First-principles data

ZrSiS [P4/nmm]
functional: DFT-PBE
unit cell dimension a: 3.550 Å
lattice constant c: 8.170 Å
crystal density: 4.883 g cm⁻³
average nearest-neighbour interatomic distance: 2.614 Å
minimum distance from Si to its nearest neighbors: 2.510 Å
longest Si bond length in the first coordination shell: 2.819 Å
experiment: a = 3.545, c = 8.058 Å (tetragonal PbFCl type, single crystal, 293 K, single-crystal X-ray diffraction), density 4.91 g/cm³ (tetragonal, directly measured density)

cubic ReO<sub>3</sub>, started as Pm-3m
functional: DFT-PBEsol
unit cell dimension a: 3.744 Å
crystal density: 7.411 g cm⁻³
average nearest-neighbour interatomic distance: 1.872 Å
shortest Re–X distance (X any atom): 1.872 Å
experiment: a = 3.748 Å (D0_9), density 7.38 g/cm³ (D0_9)

β-Si<sub>3</sub>N<sub>4</sub>, +1.2% biaxial strain in the (0001) plane
functional: DFT-PBEsol
unit cell dimension a: 7.716 Å
lattice constant c: 2.897 Å
crystal density: 3.119 g cm⁻³
average nearest-neighbour interatomic distance: 1.746 Å
minimum distance from Si to its nearest neighbors: 1.746 Å
longest Si bond length in the first coordination shell: 1.755 Å
experiment: unstrained Si3N4 (β, P63/m): a = 7.586, c = 2.902 Å, density 3.1 g/cm³ (ceramic, hot-pressed)

intermetallic Ag<sub>2</sub>CuIn [P3m1], +1.5% biaxial strain in the (0001) plane
functional: DFT-PBEsol
unit cell dimension a: 3.020 Å
lattice constant c: 17.42 Å
crystal density: 9.511 g cm⁻³
average nearest-neighbour interatomic distance: 2.724 Å
minimum distance from Cu to its nearest neighbors: 2.467 Å
longest Cu bond length in the first coordination shell: 3.020 Å

Zr<sub>3</sub>Ru<sub>2</sub>FeAs<sub>3</sub> (zirconium ruthenium iron arsenide) [Ima2]
functional: DFT-PBE
unit cell dimension a: 7.451 Å
lattice parameter b: 11.66 Å
lattice constant c: 6.790 Å

TiNbSi<sub>4</sub> (titanium niobium silicide) [Amm2], -1.5% biaxial strain in the (001) plane
functional: DFT-PBE
unit cell dimension a: 3.541 Å
lattice parameter b: 3.498 Å
lattice constant c: 13.96 Å
crystal density: 4.863 g cm⁻³
average nearest-neighbour interatomic distance: 2.490 Å
minimum distance from Si to its nearest neighbors: 2.402 Å

In4C2Sn [R3m]
functional: rev-vdW-DF2
unit cell dimension a: 3.590 Å
lattice constant c: 40.96 Å
crystal density: 6.562 g cm⁻³
average nearest-neighbour interatomic distance: 2.503 Å
minimum distance from Sn to its nearest neighbors: 2.925 Å
longest Sn bond length in the first coordination shell: 2.925 Å

ErFe5Sn [Pnma]
functional: DFT-PBE
unit cell dimension a: 8.124 Å
lattice parameter b: 4.963 Å
lattice constant c: 10.36 Å

SrTiN<sub>2</sub> (strontium titanium nitride) [P4/nmm], at 15 GPa
functional: DFT-PBEsol
unit cell dimension a: 3.759 Å
lattice constant c: 7.335 Å
crystal density: 5.240 g cm⁻³
average nearest-neighbour interatomic distance: 2.004 Å
minimum distance from N to its nearest neighbors: 1.795 Å
longest N bond length in the first coordination shell: 1.986 Å
experiment: SrTiN2 (P4/nmm) at ambient pressure: a = 3.882, c = 7.701 Å (powder, diffraction)

ordered In<sub>0.5</sub>Ga<sub>0.5</sub>S<sub>0.5</sub>Se<sub>0.5</sub> [P-6m2]
functional: PBE+D3(BJ)
unit cell dimension a: 3.802 Å
lattice constant c: 15.98 Å
crystal density: 4.907 g cm⁻³
average nearest-neighbour interatomic distance: 2.508 Å

LiAgP<sub>2</sub>Te<sub>6</sub> [C2]
functional: DFT-PBEsol
unit cell dimension a: 11.82 Å
lattice parameter b: 7.609 Å
lattice constant c: 7.138 Å
crystal density: 5.639 g cm⁻³
average nearest-neighbour interatomic distance: 2.584 Å
angle β between the conventional lattice vectors a and c: 120.2 °

BC2N [Pmm2], +4.5% uniaxial strain along [010]
functional: DFT-PBE
unit cell dimension a: 2.537 Å
lattice parameter b: 2.682 Å
lattice constant c: 3.621 Å
crystal density: 3.291 g cm⁻³
average nearest-neighbour interatomic distance: 1.548 Å
minimum distance from C to its nearest neighbors: 1.525 Å